First-principles data

| formula | symmetry | system | experiment | functional | remark | result |
|---|---|---|---|---|---|---|
| Y3ZnIn2 | P4/mmm | - | - | DFT-PBEsol | - | density of states within about 0.4 eV of the Fermi level 0.623 states/eV per atom; highest zone-centre vibration of the computed cell 190.8 cm⁻¹ |
| NaBiSn2O6 | Imm2 | - | - | sX-LDA | - | calculated band gap 3.35 eV |
| ordered PbSe0.5Te0.5 | P4/nmm | - | PbSe0.5Te0.5 (alloy, Fm-3m): band gap = 0.3 eV (300 K, optical gap) | r²SCAN+rVV10 | - | calculated smallest direct gap 0.625 eV |
| SrN6 | Fddd | - | formation enthalpy = 8.8 kJ/mol (298 K) | r²SCAN+D3(BJ) | - | formation energy -0.27 eV/atom |
| TiNb2Mn3 | P4/mmm | -1% uniaxial strain along [100] | - | SevenNet-l3i5 (machine-learned potential) | without LO-TO splitting | highest zone-center phonon frequency 295 cm-1 |
| EuIr3B2 | P6/mmm | - | - | PET-OMat-S (machine-learned potential) | - | formation energy -0.58 eV/atom |
| In5Ge | Cmmm | - | - | DFT-PBEsol | - | volume 24.3 Å³/atom |
| alpha-Zn2V2O7 | - | uniaxial [001] strain of -0.5% | unstrained Zn2V2O7 (C2/c): static permittivity = 9.67 (polycrystal, microwave dielectric measurement) | DFT-r2SCAN | - | static dielectric constant 9.4 |